Calculated properties

Task: estimate the GGA-PBEsol result for NaCl-type strontium monoxide (+2% uniaxial strain along [001], other dimensions held).
Answer: average nearest-neighbour interatomic distance 2.567 angstrom, shortest O nearest-neighbour distance 2.567 angstrom and maximum distance from O to its first-shell neighbors 2.618 angstrom

Q: What does AM05 give for PdPt3Co2Si3 [#38]?
A: The DOS near EF (about ±0.2 eV) is 0.737 states/eV per atom, the spin polarization ratio near the Fermi energy is -72.81 % and the largest local magnetic moment (spin contribution) is 1.077 μB.

Q: What does GGA-PBE give for ScGaO3 [R-3]?
A: The volumetric mass density is 4.923 g/cm3, the average nearest-neighbour interatomic distance is 1.989 angstrom, the length of lattice vector a is 5.213 angstrom, the lattice constant c is 13.99 angstrom and the mean distance between the scandium site and the 6 closest atoms is 2.135 angstrom.

Q: What does SCAN give for fcc copper?
A: The DOS near EF (about ±0.2 eV) is 0.283 states/eV per atom and the average band velocity magnitude at EF is 11.46 10⁵ m/s.

Experiment gives Rb2S (Fm-3m) a volume of 37.31 Å³/atom (diffraction).
Task: estimate the GGA-PBEsol result for Ni2In-type dirubidium sulfide.
Answer: cell volume per atom 31.6 Å³ per atom

Task: estimate the HSE06@PBE result for GaB2N3 [Imm2] (-1.6% biaxial strain in the (001) plane).
Answer: theoretical min. direct gap 4.646 eV

Q: What does GGA-PBEsol give for a 2D form of BiSbTe3 (-3% biaxial strain in its plane)?
A: The average nearest-neighbour interatomic distance is 3.008 angstrom, the vertical height h between the lowest and highest atoms is 7.654 angstrom, the shortest Bi nearest-neighbour distance is 3.007 angstrom and the maximum distance from Bi to its first-shell neighbors is 3.202 angstrom.

Q: What does r²SCAN give for La2ScAlO6 [P4/mmm]?
A: The effective mass of electrons is 0.62 m_0.

Task: estimate the LDA result for ordered CaSiS1.5Te1.5 [#12].
Answer: lowest zone-center optical phonon frequency (negative if imaginary) -96.51 cm⁻¹

Q: What does PBE+D3 give for ordered SbSBr0.25I0.75 [#6]?
A: The hole conductivity effective mass (directional harmonic mean) is 1.008 m_0.

Task: estimate the r²SCAN result for TaZrSi2 [#71].
Answer: DOS near EF (about ±0.2 eV) 0.418 states/eV per atom and average band velocity magnitude at EF 6.544 10⁵ m/s

Task: estimate the GGA-PBE result for MoZrN2 [#187] (+2% biaxial strain in the (10-10) plane, other dimensions held).
Answer: DOS near EF (about ±0.2 eV) 0.367 states/eV per atom

Task: estimate the r²SCAN result for rutile VO2 [P42/mnm] (spins alternating (101) planes).
Answer: DOS near EF (about ±0.4 eV) 0.592 states/eV per atom and largest local magnetic moment (spin contribution) 0.860 μB

Q: What does GGA-PBEsol give for HfZrTi2Nb2N6 [P3m1] (-2.4% biaxial strain in the (0001) plane)?
A: The cell volume per atom is 10.2 Å³ per atom.

Experimentally, unstrained Au2Mn (I4/mmm) has a saturation moment per atom of 1.16 μB (in a saturating field, field-induced ferromagnetic state, above 20 kOe).
Task: estimate the revPBE result for Au2Mn [#139] (+1.5% biaxial strain in the (001) plane).
Answer: magnetic moment per atom 1.34 μB per atom

Task: estimate the GGA-PBE result for L11 PtCu [R-3m] (at 12 GPa).
Answer: cell volume per atom 13.3 Å³ per atom

Task: estimate the r2SCAN+rVV10 result for GaAgSeTe [#8].
Answer: DOS near EF (about ±0.2 eV) 0.358 states/eV per atom and average band velocity magnitude at EF 6.683 10⁵ m/s

Q: What does GGA-PBEsol give for Ti2ZrBa3O9 [#164]?
A: The theoretical min. direct gap is 2.253 eV.

Task: estimate the SevenNet-0 (machine-learned potential) result for MnCuS2 [#166] (remark: not the ground state).
Answer: second-order elastic constant C11 96.36 GPa, second-order elastic constant C12 60.79 GPa, second-order elastic constant C13 53.51 GPa, second-order elastic constant C33 112.2 GPa and second-order elastic constant C44 -17.29 GPa

Experimentally, LaOCl (P4/nmm) has a static permittivity of 10.8 (nanostructure, along c).
Task: estimate the GGA-PBE result for tetragonal lanthanum oxide chloride [#129].
Answer: ε(0) 17.9

Task: estimate the PET-MAD-S 1.6 (machine-learned potential) result for PbCdPF [#187].
Answer: lowest zone-center optical phonon frequency (negative if imaginary) -76.32 cm⁻¹

Task: estimate the GGA-PBE result for FeAuOTe [#67] (-2.25% biaxial strain in the (001) plane).
Answer: length of lattice vector a 5.456 angstrom, unit-cell edge length b 5.542 angstrom, lattice constant c 9.903 angstrom, volumetric mass density 8.793 g/cm3, average nearest-neighbour interatomic distance 2.403 angstrom and shortest Te nearest-neighbour distance 2.897 angstrom

Q: What does r²SCAN give for ordered Hf0.75Zr0.25O2 [#115] (+2% biaxial strain in the (100) plane, other dimensions held)?
A: The theoretical energy gap is 4.86 eV.

Q: What does GGA-PBE give for VTiO4 [#47] (-1.5% biaxial strain in the (001) plane, other dimensions held)?
A: The magnetic moment per atom is 0.17 μB per atom.

Q: What does GGA-PBEsol give for BiNbLi2O6 [#146] (R3 order with 40% unlike pairs)?
A: The cell volume per atom is 11.9 Å³ per atom.

Task: estimate the PET-MAD-S 1.6 (machine-learned potential) result for HfVRe [Imma].
Answer: G_Hill 61.16 GPa, Young's modulus (Voigt–Reuss–Hill average) 164.6 GPa, ν (Hill average) 0.346, polycrystalline P-wave velocity 4.318 km s⁻¹, transverse sound velocity vt of the polycrystalline aggregate 2.096 km s⁻¹ and elastic Debye temperature θD 275.3 K

Q: What does Tersoff (force field) give for GeSi3 [Fmm2] (-1.5% uniaxial strain along [001])?
A: The E_strained − E_unstrained is 0.952 meV per atom and the stress along the uniaxial loading direction (positive for tension) is -0.918 GPa.

Task: estimate the optB88-vdW result for ReTiSi [#189] (+3% uniaxial strain along [0001]).
Answer: cell volume per atom 14.7 Å³ per atom

Q: What does HSE06@PBE give for ordered In0.5Al0.5P0.5As0.5 [#156] (+1.5% uniaxial strain along [11-20])?
A: The theoretical energy gap is 1.23 eV.

Task: estimate the r²SCAN result for ordered Ga0.75Al0.25Sb [#25].
Answer: cell volume per atom 29.1 Å³ per atom

Task: estimate the PW91 result for HfWCrN3 [#156] (remark: not the ground state).
Answer: DOS near EF (about ±0.4 eV) 0.415 states/eV per atom and largest local magnetic moment (spin contribution) 2.070 μB

Q: What does rev-vdW-DF2 give for PdPtSi2 [#11] (-2% biaxial strain in the (010) plane)?
A: The DOS near EF (about ±0.2 eV) is 0.212 states/eV per atom.